DFT results

Task: estimate the CHGNet 0.3.0+D3(BJ) (machine-learned potential) result for matlockite-type LaOCl ((001) in-plane biaxial strain of -1.5%).
Answer: atomic volume 18.9 Å3/atom
As measured, unstrained LaOCl (P4/nmm) has a volume of 19.46 Å³/atom (diffraction).